DFT results

| formula | symmetry | system | functional | remark | result | experiment |
|---|---|---|---|---|---|---|
| Co₂ZrSi₂ | #139 | Pb substitutional on Si (Pb_Si), on 1 of 10 sublattice sites | r²SCAN+SOC | - | average DOS within approximately ±0.4 eV of the Fermi level 0.550 states/eV per atom | - |
| MgCo6GaC2 | Fm-3m | - | HSE12s | - | average DOS within approximately ±0.4 eV of the Fermi level 0.284 states/eV per atom; spin polarization P close to the Fermi level -29.28 %; max. atomic spin moment m_s 1.776 μ_B | - |
| InAl2C | P63/mmc | Zn substituting for In, 1 in 8 | WC | doubtful: it includes the strain energy of another functional's geometry | ΔE_sub 0.3 eV | - |
| CaAg₂Zn₂ | #139 | - | r²SCAN | - | length of lattice vector a 4.211 Å; lattice parameter c 11.26 Å | - |
| tetragonal Ag₂CdI₄ | #121 | - | GGA-PBEsol | - | mean atomic volume 36 Å3/atom | - |
| PtCoNi2B4 | Pm | - | LAK | - | average DOS within approximately ±0.4 eV of the Fermi level 0.431 states/eV per atom | - |
| Cu2InFeSe4 | I-42m | (100) surface, 5.6 Å film | r²SCAN | - | vacuum work function 5.4 eV | - |
| Ti₂Co₂Cu₂GaAl | #115 | - | LDA | - | average DOS within approximately ±0.4 eV of the Fermi level 0.774 states/eV per atom | - |
| rock-salt NdN | - | - | HSE06 | - | max. atomic spin moment m_s 2.847 μ_B | ordered moment 2.69 μB (for Nd, powder neutron diffraction) |
| hcp Ni | #194 | - | MACE-MPA-0 (machine-learned potential) | - | mean atomic volume 11 Å3/atom | Ni (Fm-3m): volume 10.94 Å³/atom (293 K, diffraction) |
| Zr₃Co₂PdAl₃ | #157 | neutral vacancy on the Zr sublattice (V_Zr), 27-atom simulation cell | r²SCAN | - | average DOS within approximately ±0.4 eV of the Fermi level 0.681 states/eV per atom | - |
| Hf3NiSi3 | C2/m | Zn substituting for Ni, 1 in 6 | SevenNet-l3i5 (machine-learned potential) | - | ΔE_sub 1.6 eV | - |